According to LDA, LaAgSTe (P21/c) (+0.8% biaxial strain in the (010) plane) has an atomic volume of 24.2 A^3/atom.

According to PET-MAD-S 1.6 (machine-learned potential), Zn2ScSe3F (P-6m2) has an incompressibility of 90 GPa.

According to PET-MAD-S 1.6 (machine-learned potential), Cd5S3SeTe (Imm2) (under 2 GPa) has an atomic volume of 26.9 A^3/atom.

At the PET-OMat-S+D3(BJ) (machine-learned potential) level, GaIn3TeSe3 (P3m1) (+2.4% isotropic strain within the (0001) plane) shows an E_strain of 7.670 meV per atom and a ⟨σ_∥⟩ (tension positive) of 1.651 GPa.

According to PBE, Mo (Im-3m) has an atomic volume of 15.8 A^3/atom. Experiment gives it a volume of 15.59 Å³/atom (diffraction).

According to PBE, LaAlH6 (R-3m) (remark: without LO-TO splitting) has a highest optical phonon frequency at Γ of 1617 1/cm.

At the PBEsol level, NbTa6C7 (R-3m) (+1% isotropic strain within the (0001) plane) shows a strain perpendicular to the (0001) plane of -0.724 %.

According to PBE, zinc-blende CdSe (+2% biaxial (001) strain at constant perpendicular cell length) has a lowest optical phonon frequency at Γ (imaginary shown as negative) of 145.5 1/cm.

According to PBEsol, ordered In0.25Ga0.75P (P-4m2) (in the InGa3As4 lattice) has an average nearest-neighbor distance of 2.481 Å and a mean P-site bond distance (CN = 4) of 2.500 Å.

According to PBE, HfSiC2 (R3m) has an atomic volume of 13.3 A^3/atom.

According to PBEsol, Cd5S2SeTe2 (R3m) (+2% isotropic strain within the (0001) plane) has an atomic volume of 29.7 A^3/atom.

At the r2SCAN level, diamond (C) (uniaxial strain ε = -1% along [110]) (remark: without LO-TO splitting) shows a highest optical phonon frequency at Γ of 1350 1/cm. As measured, unstrained C (diamond, Fd-3m) has a highest zone-centre phonon of 1332 cm⁻¹ (single crystal, Raman).

At the PBE level, Os4Al13 (C2/m) (uniaxial strain ε = +0.75% along [100]) shows an electronic density of states near the Fermi level (within about 0.4 eV) of 0.251 states/eV per atom, an E_strain of 0.577 meV per atom and a uniaxial stress (tension positive) of 1.562 GPa.

At the PBE level, Nb2ZrHfO8 (P-4m2) (+1% isotropic strain within the (001) plane) shows a lattice parameter a of 3.622 Å, a unit cell dimension c of 10.27 Å, a crystal density of 7.191 g/cm3, an average nearest-neighbor distance of 2.065 Å, a shortest center-to-vertex distance in the Zr coordination polyhedron of 2.082 Å and a longest Zr–X distance (X = first-shell neighbor) of 2.082 Å.

At the PBE+U level, Sn2FeMn3O8 (C2/m) shows a magnetic moment per atom of 0.07 μB/atom.

According to PBEsol, RuMo (P3m1) (on the lattice of RuNi) has an electronic density of states near the Fermi level (within about 0.2 eV) of 0.876 states/eV per atom.

At the PBEsol level, Pt shows an atomic volume of 15.0 A^3/atom. In the lab, it shows a volume of 15.08 Å³/atom (diffraction).

According to PBE0@PBE, ordered SnS1.75Se0.25 (R3m) (+1.5% axial strain along [1-100] at fixed cross-section) has a calculated E_g (direct) of 2.443 eV.

At the PBE level, layered NbLiO2 (remark: doubtful) shows a m_e* of 1.72 m0.

At the SevenNet-0 (machine-learned potential) level, BiNiY (F-43m) (in the YPdBi lattice) shows a lowest optical phonon frequency at Γ (imaginary shown as negative) of 105.7 1/cm.

According to RPBE+D3(BJ), ordered In0.5Ga0.5Se (P63mc) (-1.5% biaxial (0001) strain at constant perpendicular cell length) has a calculated E_g (direct) of 0.785 eV.

At the PET-OMAD-S (machine-learned potential) level, delta′-NbN (-1% isotropic strain within the (11-20) plane) shows an E_strain of 3.618 meV per atom and a ⟨σ_∥⟩ (tension positive) of -5.563 GPa.

According to RPBE, VTiO3 (R-3) (remark: not the ground state) has a maximum spin magnetic moment on a single atom of 1.283 Bohr magnetons.

According to PBE, AgCl (P63mc) has an atomic volume of 27.7 A^3/atom. Experiment gives AgCl (Fm-3m) a volume of 21.33 Å³/atom (diffraction).

At the SevenNet-l3i5 (machine-learned potential) level, GeTi2O6 (C222) shows an atomic volume of 19.2 A^3/atom.

According to PBE+D3(BJ), PtZrS4 (P2/m) has a m_e* of 0.45 m0.

At the PBE level, CoRhAl2 (P4/mmm) shows an enthalpy of formation of -0.81 eV/atom.

At the PBEsol level, AlV2C MAX phase (P63/mmc) (uniaxial strain ε = -1.2% along [11-20]) shows an electronic density of states near the Fermi level (within about 0.2 eV) of 0.550 states/eV per atom, an E_strain of 1.781 meV per atom and a uniaxial stress (tension positive) of -3.847 GPa.

At the r2SCAN+D3(BJ) level, Sc4C2TeSe (R3m) shows a hole effective mass (harmonic mean over directions) of 0.850 m0.

According to PBEsol, Sn4C9Si3 (P3m1) has an electronic density of states near the Fermi level (within about 0.4 eV) of 0.168 states/eV per atom.

At the PET-MAD-S 1.6 (machine-learned potential) level, Tl2As2HfS6 (P-3) shows an incompressibility of 31 GPa.

According to PBE+D3(BJ), PbLi2GeSe4 (I-4) has a hole effective mass (harmonic mean over directions) of 0.750 m0.